HSE06@PBE run on GaBP2 (space group P3m1, #156), under biaxial strain of +3% in the (0001) plane, other dimensions fixed finished: theoretical smallest direct gap = 1.548 eV
PBE+D3(BJ) run on rock-salt SrS (space group Fm-3m, #225) finished: theoretical smallest direct gap = 2.912 eV; vs lab value: smallest direct gap = 4.83 eV (NaCl structure, 2 K, at X)
DFT (PBEsol) run on BaGaSnH (space group P3m1, #156) finished: theoretical smallest direct gap = 0.319 eV
HSE06 hybrid DFT run on NaScS2 (space group R-3m, #166) finished: theoretical smallest direct gap = 3.712 eV
HSE06@PBE run on diamond (C), pressure: 9 GPa finished: theoretical smallest direct gap = 7.005 eV; vs lab value: C (diamond, Fd-3m) at ambient pressure: smallest direct gap = 7.02 eV (single crystal, 295 K, type IIb, optical)
HSE06 hybrid DFT run on wurtzite GeC (space group P63mc), at 1.5 GPa finished: theoretical smallest direct gap = 4.022 eV
WC run on 3R-CuAlO2 finished: theoretical smallest direct gap = 2.756 eV
revPBE run on CaCN2 (space group R-3m) finished: theoretical smallest direct gap = 4.434 eV
DFT-LDA run on baddeleyite (ZrO2), pressure: 12 GPa finished: theoretical smallest direct gap = 4.131 eV; vs lab value: ZrO2 (monoclinic, P21/c) at ambient pressure: smallest direct gap = 5.3 eV (electron energy loss spectroscopy)
WC run on MgHgSe2 (space group P-4m2, #115) finished: theoretical smallest direct gap = 0.534 eV
WC run on 2H-SiC (space group P63mc, #186), +1.5% (0001) biaxial strain finished: theoretical smallest direct gap = 3.685 eV; vs lab value: unstrained SiC (3C, F-43m): smallest direct gap = 6.0 eV (298 K)
HSE06@PBE run on cubic K3Sb (space group Fm-3m) finished: theoretical smallest direct gap = 1.545 eV; vs lab value: band gap = 1.4 eV (cubic, p-type)
PBEsol+D3 run on zinc-blende AlAs (space group F-43m) finished: theoretical smallest direct gap = 1.881 eV; vs lab value: smallest direct gap = 3.01 eV (300 K)
DFT (PBE) run on SrWSe4 (space group I41/a, #88) finished: theoretical smallest direct gap = 0.770 eV
HSE06@PBE run on w-BN, -1.2% (10-10) biaxial strain finished: theoretical smallest direct gap = 9.924 eV; vs lab value: BN (hexagonal (layered), P63/mmc): smallest direct gap = 6.42 eV (film, 300 K, photocurrent excitation spectroscopy)
GW (G0W0@PBE) run on rock-salt MgSe finished: theoretical smallest direct gap = 3.888 eV; vs lab value: MgSe (zinc blende, F-43m): band gap = 4.05 eV (300 K)
HSE06@PBE run on β-cristobalite SiO2 (space group I-42d, #122), -1% (001) biaxial strain finished: theoretical smallest direct gap = 7.684 eV; vs lab value: unstrained SiO2 (P42/mnm): optical gap = 8.75 eV (single crystal, 290 K, optical absorption threshold)
HSE06 hybrid DFT run on LiAlSi (space group F-43m), +2% biaxial strain in the (110) plane finished: theoretical smallest direct gap = 1.988 eV
PBE0 run on hexagonal GaN finished: theoretical smallest direct gap = 3.807 eV; vs lab value: band gap = 3.44 eV (2H, direct)
GW (G0W0@PBE) run on CuAu-ordered GaAlN2, +1.6% (001) biaxial strain finished: theoretical smallest direct gap = 4.225 eV
GW (G0W0@PBE) run on SiSn (space group P-6m2, #187) (remark: doubtful: the step to a band edge, which was taken from another method's bands, may not hold here) finished: theoretical smallest direct gap = 0.522 eV
vdW-DF-cx run on lonsdaleite Si finished: theoretical smallest direct gap = 0.980 eV; vs lab value: Si (Fd-3m): smallest direct gap = 3.43 eV (0 K, at zone centre)
GW (G0W0@PBE) run on wurtzite ZnO, +2.25% uniaxial deformation along [0001] finished: theoretical smallest direct gap = 1.710 eV; vs lab value: unstrained ZnO (wurtzite, P63mc): band gap = 3.2 eV
GW (G0W0@PBE) run on LiI (space group P63mc) finished: theoretical smallest direct gap = 6.289 eV; vs lab value: LiI (P63mc): optical gap = 6.12 eV (film, exciton spectrum)
DFT (PBEsol) run on wurtzite AlN (space group P63mc), +0.5% biaxial strain in the (0001) plane finished: theoretical smallest direct gap = 3.975 eV; vs lab value: unstrained AlN (adamantine, P63mc): band gap = 6.2 eV (300 K)
DFT-LDA run on CdMgSe2 (space group P3m1, #156) finished: theoretical smallest direct gap = 1.397 eV
HSE06@PBE run on zinc-blende ZnS (space group F-43m), +1.5% biaxial strain in the (001) plane finished: theoretical smallest direct gap = 3.255 eV; vs lab value: unstrained ZnS (sphalerite, F-43m): band gap = 3.54 eV (298 K)
PBEsol+SOC run on cubic CdTe, +1% (001) biaxial strain finished: theoretical smallest direct gap = 0.315 eV; vs lab value: unstrained CdTe (sphalerite, F-43m): band gap = 1.5 eV (at Γ)
PBEsol0 run on Zn4SeTe3 (space group P-4m2, #115) finished: theoretical smallest direct gap = 2.508 eV
BLYP run on cubic VFeSb, pressure: 4 GPa finished: theoretical smallest direct gap = 0.968 eV
DFT-LDA run on GaIn2P3 (space group P3m1, #156) finished: theoretical smallest direct gap = 0.534 eV
mBJ run on Li2CuSb (space group F-43m, #216), +1% uniaxial deformation along [111] finished: theoretical smallest direct gap = 1.667 eV